Calculated properties

| Compound | Symmetry | Case | Method | Remark | Result | experiment |
|---|---|---|---|---|---|---|
| WTaCSi | P3m1 | in the WMoCSi lattice | r²SCAN | - | basal-plane resistivity scaling figure of merit (ρ0λ) 12.55 10⁻¹⁶ Ω m²; ρλ product along [001] 10.61 10⁻¹⁶ Ω m² | - |
| SnSiO4 | I-4 | -2.4% uniaxial strain along [001] | PET-OMat-S (machine-learned potential) | - | volume 18.4 Å^3/atom | - |
| CaGe (calcium germanide) | Cmcm | in the CaSi lattice | GGA-PBE | - | calculated VBM–CBM gap 0.00 eV | - |
| NbFeSb (niobium iron antimonide) | F-43m | - | LDA | - | ΔEf -0.50 eV/atom | - |
| hexagonal diamond Si | P63/mmc | +0.5% uniaxial strain along [11-20] | GGA-PBE | - | volume 20.6 Å^3/atom | unstrained Si (Fd-3m): volume 20.02 Å³/atom (diffraction) |
| TaN (tantalum nitride) | P63mc | - | MACE-MPA-0 (machine-learned potential) | doubtful: it relaxed to a cell whose proportions differ from the given one's by over 8% | energy relative to the WC-type phase 264.5 meV/atom | - |
| Rh-Cu compound Rh3Cu | P-6m2 | - | PET-OMAD-S (machine-learned potential) | - | wavenumber of the lowest-lying optical phonon at the Brillouin zone centre (negative if imaginary) 98.98 cm-1 | - |
| rock-salt YS | - | - | rev-vdW-DF2 | - | volume 20.8 Å^3/atom | volume 20.65 Å³/atom (diffraction) |